formula; space group; case; method; thermodynamic driving force for aqueous decomposition at pH 7 and a potential of 0.8 V [eV atom⁻¹]; fraction of atoms, not counting oxygen and hydrogen, that pass into solution or the gas phase at pH 7 and a potential of 0.8 V [%]; volume of oxygen-bearing solid decomposition products relative to the original volume at 0.8 V and pH 7
Mo2BaTl2O8; R-3m, no. 166; pH: 7; a Pourbaix diagram (r²SCAN, with tabulated energies of ions and oxides); 0.06; 100; 0.0